First-principles data

r2SCAN predicts that WV2Cr (space group P4mm, no. 99) has an a-axis lattice constant of 2.986 angstrom, a c-axis lattice parameter of 6.002 angstrom, a D_calc of 10.48 g/cm³, an average distance from each atom to its closest neighbor of 2.569 angstrom and a V–neighbour distance averaged over the 8 closest atoms of 2.592 angstrom.
r2SCAN gives ZrIrCu (space group Cmcm, no. 63) (at a pressure of 20 GPa) an a-axis lattice constant of 4.082 angstrom, a lattice constant b of 8.879 angstrom, a c-axis lattice parameter of 4.958 angstrom, a D_calc of 12.83 g/cm³, an average distance from each atom to its closest neighbor of 2.558 angstrom and a minimum first-shell distance around Zr of 2.651 angstrom.
PBEsol predicts that MgSe2 (space group C2/m) has an a-axis lattice constant of 6.749 angstrom, a lattice constant b of 4.420 angstrom, a c-axis lattice parameter of 5.343 angstrom, a D_calc of 4.169 g/cm³, an average distance from each atom to its closest neighbor of 2.509 angstrom and a conventional-cell β of 114.4 °.
HSE06 gives Sc4InAlN6 (space group Amm2, no. 38) an a-axis lattice constant of 4.477 angstrom, a lattice constant b of 4.469 angstrom, a c-axis lattice parameter of 13.29 angstrom, a D_calc of 5.065 g/cm³ and an average distance from each atom to its closest neighbor of 2.151 angstrom.
r2SCAN gives BSi2P (space group I-42d) (at 12 GPa) an a-axis lattice constant of 4.831 angstrom, a c-axis lattice parameter of 9.591 angstrom, a D_calc of 2.907 g/cm³, an average distance from each atom to its closest neighbor of 2.026 angstrom, a minimum first-shell distance around P of 2.235 angstrom and a d_max from P to its first coordination shell of 2.235 angstrom.
HSE06 gives YBS3 (space group C2/m, no. 12) (under biaxial strain of +1.5% in the (001) plane) an a-axis lattice constant of 10.89 angstrom, a lattice constant b of 8.168 angstrom, a c-axis lattice parameter of 4.132 angstrom, a D_calc of 3.544 g/cm³, an average distance from each atom to its closest neighbor of 2.092 angstrom and a minimum first-shell distance around Y of 2.777 angstrom.
HSE06 gives Al3P2Sb (space group P-4m2) an a-axis lattice constant of 4.037 angstrom, a c-axis lattice parameter of 17.06 angstrom, a D_calc of 3.162 g/cm³ and an average distance from each atom to its closest neighbor of 2.455 angstrom.
HSE06 gives Ba2SrO3 (space group Immm, no. 71) an a-axis lattice constant of 3.812 angstrom, a lattice constant b of 5.411 angstrom, a c-axis lattice parameter of 11.53 angstrom, a D_calc of 5.728 g/cm³ and an average distance from each atom to its closest neighbor of 2.654 angstrom.
r2SCAN gives D019 Mn3Ge (-1.5% axial strain in the [0001] direction) an a-axis lattice constant of 5.466 angstrom, a c-axis lattice parameter of 4.317 angstrom, a D_calc of 7.059 g/cm³, an average distance from each atom to its closest neighbor of 2.662 angstrom, a minimum first-shell distance around Mn of 2.662 angstrom and a d_max from Mn to its first coordination shell of 2.769 angstrom. Experiment gives unstrained Mn3Ge (hexagonal DO19, P63/mmc) a = 5.36, c = 4.32 Å.
r2SCAN gives Cs2PbS2O8 (space group R-3m) an a-axis lattice constant of 5.714 angstrom, a c-axis lattice parameter of 23.18 angstrom, a D_calc of 5.054 g/cm³ and an average distance from each atom to its closest neighbor of 1.793 angstrom.
r2SCAN gives SrAlInSnO6 (space group R3, no. 146) (under biaxial strain of +2% in the (11-20) plane) an a-axis lattice constant of 5.380 angstrom, a c-axis lattice parameter of 18.07 angstrom, a D_calc of 4.959 g/cm³, an average distance from each atom to its closest neighbor of 2.042 angstrom, a minimum first-shell distance around In of 2.101 angstrom and a d_max from In to its first coordination shell of 2.287 angstrom.
PBEsol predicts that zinc metavanadate (ZnV2O6) (space group C2, no. 5) (under biaxial strain of +1.5% in the (100) plane) (remark: doubtful) has an a-axis lattice constant of 9.938 angstrom and a perpendicular strain ε⊥ along the (100) normal of 0.806 %.
r2SCAN predicts that L10 AuCu (-0.8% axial strain in the [001] direction) (remark: doubtful: the k-mesh, or the interpolation on it, may be too coarse) has an a-axis lattice constant of 2.817 angstrom, a c-axis lattice parameter of 3.658 angstrom, a d_max from Cu to its first coordination shell of 2.817 angstrom and an average transverse strain of 0.325 %. In the lab, unstrained AuCu (P4/mmm) shows a = 2.8, c = 3.67 Å (diffraction).
r²SCAN+D3(BJ) predicts that Ti2ZrS4Se2 (space group P3m1, no. 156) (under biaxial strain of -0.5% in the (0001) plane) has an a-axis lattice constant of 3.525 angstrom, a c-axis lattice parameter of 17.59 angstrom, a D_calc of 4.149 g/cm³, an average distance from each atom to its closest neighbor of 2.493 angstrom, a minimum first-shell distance around S of 2.419 angstrom and a d_max from S to its first coordination shell of 2.518 angstrom.
r2SCAN gives Ti3MoWAl (space group I4/mmm, no. 139) an a-axis lattice constant of 4.565 angstrom, a c-axis lattice parameter of 18.48 angstrom, a D_calc of 7.768 g/cm³ and an average distance from each atom to its closest neighbor of 2.712 angstrom.
r2SCAN gives GeSi9C2 (space group Pmm2, no. 25) (+0.8% axial strain in the [100] direction) an a-axis lattice constant of 3.632 angstrom, a lattice constant b of 3.600 angstrom, a c-axis lattice parameter of 15.25 angstrom, a D_calc of 2.910 g/cm³, an average distance from each atom to its closest neighbor of 2.190 angstrom and a minimum first-shell distance around C of 2.015 angstrom.
HSE06+D3 predicts that CdI2-type vanadium diiodide (-1.5% axial strain in the [1-100] direction) has an a-axis lattice constant of 4.059 angstrom, a c-axis lattice parameter of 6.897 angstrom, a D_calc of 5.096 g/cm³, an average distance from each atom to its closest neighbor of 2.837 angstrom, a minimum first-shell distance around V of 2.837 angstrom and a d_max from V to its first coordination shell of 2.850 angstrom. When unstrained VI2 (P-3m1) is measured, a = 4.06 Å and the density is 5.25 g/cm³ (X-ray density).
r2SCAN predicts that D022 TaPd3 (space group I4/mmm) (+3% biaxial strain in the (001) plane) has an a-axis lattice constant of 4.012 angstrom, a c-axis lattice parameter of 7.744 angstrom, a D_calc of 13.33 g/cm³, an average distance from each atom to its closest neighbor of 2.788 angstrom, a minimum first-shell distance around Pd of 2.788 angstrom and a d_max from Pd to its first coordination shell of 2.837 angstrom. As measured, unstrained TaPd3 (TiAl3 type (DO22), I4/mmm) has a = 3.89 Å.
r2SCAN gives K2Na2OSe (space group P4mm) an a-axis lattice constant of 4.361 angstrom, a c-axis lattice parameter of 7.063 angstrom, a D_calc of 2.710 g/cm³, an average distance from each atom to its closest neighbor of 2.703 angstrom, a minimum first-shell distance around Na of 2.493 angstrom and a d_max from Na to its first coordination shell of 2.493 angstrom.
HSE06 predicts that CdZn3S3Te (space group P3m1, no. 156) (-0.75% axial strain in the [1-100] direction) has an a-axis lattice constant of 4.025 angstrom, a c-axis lattice parameter of 13.30 angstrom, a D_calc of 4.713 g/cm³, an average distance from each atom to its closest neighbor of 2.412 angstrom, a minimum first-shell distance around S of 2.330 angstrom and a d_max from S to its first coordination shell of 2.546 angstrom.
r2SCAN predicts that Ti3CoIr2Al6 (space group Cmmm, no. 65) has an a-axis lattice constant of 4.072 angstrom, a lattice constant b of 12.21 angstrom, a c-axis lattice parameter of 6.993 angstrom, a D_calc of 7.152 g/cm³, an average distance from each atom to its closest neighbor of 2.590 angstrom and a minimum first-shell distance around Ir of 2.517 angstrom.
r2SCAN predicts that Ga2SbS4 (space group I4/m, no. 87) (under biaxial strain of +0.8% in the (001) plane) has an a-axis lattice constant of 7.471 angstrom, a c-axis lattice parameter of 6.085 angstrom, a D_calc of 3.809 g/cm³, an average distance from each atom to its closest neighbor of 2.364 angstrom, a minimum first-shell distance around S of 2.296 angstrom and a d_max from S to its first coordination shell of 2.296 angstrom.
r2SCAN gives HfTaNb2N4 (space group P4mm, no. 99) an a-axis lattice constant of 3.102 angstrom, a c-axis lattice parameter of 9.090 angstrom, a D_calc of 11.42 g/cm³ and an average distance from each atom to its closest neighbor of 2.207 angstrom.
HSE06 gives Al3InS4Se2 (space group Cm, no. 8) an a-axis lattice constant of 12.54 angstrom, a lattice constant b of 6.898 angstrom, a c-axis lattice parameter of 7.141 angstrom, a D_calc of 3.041 g/cm³, an average distance from each atom to its closest neighbor of 2.312 angstrom and a conventional-cell β of 121.6 °.